Computed values

compound & symmetry & case & method & result & measured \\
\hline
W$_3$Ge$_2$Si$_4$ & Fmm2 & - & PET-OMAD-S (machine-learned potential) & bulk modulus 205 GPa & - \\
SnO$_2$(0001) surface & P3$_2$21 & thickness t = 6.3 Å & GGA-PBEsol & surface energy 0.85 J/m² & - \\
CoAl2 & - & (001) film, about 8 Å thick, with Ru for the outermost Al & GGA-PBEsol & mean distance to the nearest neighbour 2.470 Å; height between the outermost atoms 6.775 Å; distance from a replaced site to the nearest atom of the rest of the film 2.504 Å & - \\
anatase HfO$_2$(001) surface & - & thickness t = 13.2 Å & HSE06@PBE & ionization potential 7.15 eV & - \\
HfZrS$_4$ & P2/m & nanosheet, 2L & MACE-MPA-0+D3(BJ) (machine-learned potential) & cleavage energy 0.40 J/m² & - \\
Li$_2$Sb$_2$SeS$_3$ & Pm & - & GGA-PBE & density 3.929 g/cm³; mean distance to the nearest neighbour 2.535 Å; lattice constant a 5.698 Å; lattice constant b 5.614 Å; lattice constant c 5.717 Å; β of the conventional cell 92.06 ° & - \\
Ga$_3$AlAs$_3$Sb(11-20) surface & P3m1 & thickness t = 8.3 Å & GGA-PBE & mean distance to the nearest neighbour 2.490 Å; distance between the film's outermost nuclei 7.248 Å; shortest distance between two atoms 2.442 Å & - \\
SnSeS(110) surface & Imma & thickness t = 8.0 Å & GGA-PBE & computed band gap 0.73 eV & SnSeS (alloy, P-3m1): band gap 1.59 eV (nanostructure, diffuse reflectance) \\